First-principles data

Calculations on SrAgZn2Sn (space group Imm2) with GGA-PBEsol yield a ρ(300 K) of 20.8 μΩ-cm.
With r²SCAN, we obtain for Au1 V1 (space group P4/nmm) a magnetic moment of 0.45 μ_B/atom.
With rev-vdW-DF2, we obtain for F1 Mg2 N1 (space group R-3m) a theoretical min. direct gap of 0.733 eV.
With rSCAN, we obtain for AlB2-type tantalum diboride (space group P6/mmm) a DOS within ~0.4 eV of EF of 0.327 states/eV per atom.
With HISS, we obtain for ordered NiAl0.75In1.25 (space group P-43m) a volume of 17.6 Å^3/atom.
With SCAN+rVV10, we obtain for ordered MgS0.25Te0.75 (space group Pmn2_1) a volume of 30.2 Å^3/atom.
Calculations on Be1 Cl4 Cu2 (space group I-42m) (at 16 GPa) with r²SCAN yield a wavenumber of the lowest-lying optical phonon at the Brillouin zone centre (negative if imaginary) of 46.42 cm⁻¹, an ε∞ (isotropic average) of 4.189, a n_avg (long-wavelength limit, mean over directions) of 2.047 and a birefringence n∥ − n⊥ relative to the optic axis of 0.073.
With LDA, we obtain for Cu2 Ge1 Hg1 Se2 Te2 (space group Fmm2) (-1.6% biaxial strain in the (010) plane) a volume of 24.4 Å^3/atom.
Calculations on Co2PtNi (space group I4/mmm) with HSE yield a formation enthalpy of -0.32 eV per atom.
Calculations on Nb2W3Mo4 (space group P-3m1) (-0.5% biaxial strain in the (0001) plane) with HSE yield a theoretical bandgap of 0.00 eV.
With OFR2, we obtain for Ni1 Pd2 (space group I4/mmm) (+3% uniaxial strain along [001], other dimensions held) a DOS within ~0.2 eV of EF of 1.227 states/eV per atom, an average electron speed at the Fermi level of 3.215 10⁵ m/s, a spin polarisation near the Fermi level of -70.25 % and a largest on-site spin moment of 0.938 μB.
Calculations on Ta1 Te4 Tl3 (space group I-43m) with WC yield a volume of 34.0 Å^3/atom.
With EAM (force field), we obtain for Co2 Mg1 Pd3 (space group P-3m1) a wavenumber of the lowest-lying optical phonon at the Brillouin zone centre (negative if imaginary) of 52.43 cm⁻¹.
With MACE-MPA-0 (machine-learned potential), we obtain for Au2 Cu1 V1 (space group I-4m2) (remark: not the ground state) a G_VRH of 41.41 GPa, a Young's modulus (Voigt–Reuss–Hill average) of 112.5 GPa, a c11 of 160.5 GPa, a c12 of 120.8 GPa, a c13 of 115.6 GPa and a c33 of 171.8 GPa.
Calculations on Lu2 Ni1 Rh1 (space group P4/mmm) with HSE yield a volume of 18.4 Å^3/atom.
With GGA-PBEsol, we obtain for Al3 As2 P1 (space group P3m1) (+2% uniaxial strain along [1-100]) (remark: without LO-TO splitting) an ω_max(Γ) of 424 cm⁻¹.
Calculations on CrAu3 (space group Pm-3m) with vdW-DF2 yield a formation enthalpy of 0.00 eV per atom.
When MgO (periclase, cubic, Fm-3m) is measured, the density is 3.6 g/cm³. Calculations on h-BN-type magnesium oxide with r²SCAN yield an a of 3.479 angstrom, a c lattice constant of 4.175 angstrom, a calculated density of 3.059 g/cm3, a mean nearest-neighbour (NN) spacing of 2.009 angstrom and a shortest interatomic distance involving Mg of 2.009 angstrom.
With GGA-PBEsol, we obtain for ZrHfNbN3 (space group P3m1) (-1.5% biaxial strain in the (0001) plane) a volume of 11.0 Å^3/atom.
As measured, SrHfO3 (Pnma) has a band gap of 6.1 eV (film, spectroscopic ellipsometry). Calculations on SrHfO3 (strontium hafnate) (space group Cmcm) (on the lattice of SrPtO3) with GW (G0W0 from HSE06) yield a theoretical min. direct gap of 5.275 eV.
Calculations on BaIrSiO6 (space group P312) with GGA-PBEsol (remark: doubtful) yield a volume of 13.7 Å^3/atom.
With GGA-PBEsol, we obtain for D0a NbNi3 (+2% uniaxial strain along [010]) a DOS within ~0.2 eV of EF of 0.677 states/eV per atom, a total energy per atom referenced to zero strain of 4.376 meV per atom and a uniaxial tensile stress (negative in compression) of 5.656 GPa.
Calculations on Cu5 Ti1 (space group Cmmm) with r²SCAN+rVV10 yield a DOS within ~0.2 eV of EF of 0.693 states/eV per atom.
With r²SCAN, we obtain for Al2 Cu1 Nb1 (space group P4/mmm) a calculated density of 5.926 g/cm3, a mean nearest-neighbour (NN) spacing of 2.730 angstrom, an a of 3.961 angstrom, a c lattice constant of 3.758 angstrom and a Cu-site bond length averaged over the 12 nearest neighbours of 2.754 angstrom.
With vdW-DF3-opt2, we obtain for N2 Rb1 V1 (space group Fd-3m) a formation enthalpy of -0.95 eV per atom.
With PBEsol+D3, we obtain for Cs1 Rb1 S1 (space group P4_2/mmc) a volume of 38.4 Å^3/atom.
With PET-OMat-S (machine-learned potential), we obtain for O6 Se1 Sn1 Sr1 (space group P312) a c44 of 36.54 GPa, a ν_VRH of 0.287, a longitudinal wave speed cL in a polycrystal of 5.544 km s⁻¹, a shear sound speed (polycrystalline) of 3.030 km s⁻¹ and a ΘD (elastic) of 415.4 K.
Calculations on BaGa2O4 (barium gallate) (space group P2_1) (on the lattice of SrGa2O4) with DD-r²SCANH yield a theoretical min. direct gap of 6.664 eV.
Calculations on Ba4 Ge1 Pb2 Si1 Zn4 (space group Imm2) with GGA-PBEsol yield a formation enthalpy of -0.41 eV per atom.
With r²SCAN, we obtain for Ag2 Ga1 In1 O4 (space group Pmma) a calculated density of 7.227 g/cm3, a mean nearest-neighbour (NN) spacing of 2.045 angstrom, an a of 12.51 angstrom, a b of 3.129 angstrom, a c lattice constant of 5.450 angstrom and an Ag-site bond length averaged over the 2 nearest neighbours of 2.092 angstrom.
Calculations on La6 Mo1 O12 (space group R-3) with optB88-vdW (remark: doubtful: it includes the strain energy of another functional's geometry) yield a formation enthalpy of -3.54 eV per atom.
With r²SCAN+D3(BJ), we obtain for Br1 I2 Li2 Na1 (space group I4/mmm) (at 1 GPa) a volume of 25.2 Å^3/atom.